First-principles data

* N3 Ti2 Zr1 in Immm, neutral N-site vacancy, at the N-rich extreme: r²SCAN formation energy 3.00 eV
* B1 Se2 Th3 in C2/m: r2SCAN+rVV10 formation energy -1.36 eV per atom
* Ni3 Rh3 Ta2 in Pmmm: r²SCAN elongation of the equilibrium shape 1, flatness of the equilibrium shape 1, mean surface energy of the equilibrium shape 2.68 J/m², formation energy of a 5 nm particle -0.215 eV per atom, sphericity of the equilibrium shape 0.94
* Al2 As1 Cu1 Se2 in I-4m2: r²SCAN density 4.40 g/cm³, energy above competing phases 13 meV/atom, cohesive energy 3.87 eV/atom
* Cu3AsSe3S in Cm: HSE06 formation energy -0.25 eV per atom
* Ca11 Cr1 O16 Sr4(112) slab in I4/mmm: r²SCAN surface energy 1.47 J/m²
* Bi7 Cr1 Ni8 Y8(111) slab in F-43m: r²SCAN surface energy 1.31 J/m²
* Ca4SiN4 in P21/c: r²SCAN formation energy -1.26 eV per atom
* Ba3 Cd1 O1(001) slab in I4/mcm: r2SCAN+rVV10 surface energy 0.51 J/m²
* As2 La1 Ni2(112) slab in P4/nmm: r²SCAN adsorption energy of whole CO2 in r2SCAN -1.38 eV
* B-niobia in C2/c: HSE06 calculated least direct gap 4.27 eV, calculated band gap with spin-orbit coupling 4.11 eV, density 5.24 g/cm³, energy above competing phases 20 meV/atom; vs lab value: density 5.29 g/cm³ (B, X-ray); Nb2O5 (amorphous): band gap 3.4 eV; Nb2O5 (orthorhombic T-phase, Pbam): band gap 3.42 eV (powder, UV-vis spectroscopy)
* InSb2S4I in C2/m: the study of doping limits (r2SCAN+rVV10, against HSE06's band edges) n-type doping limit below the conduction-band bottom 0.408 eV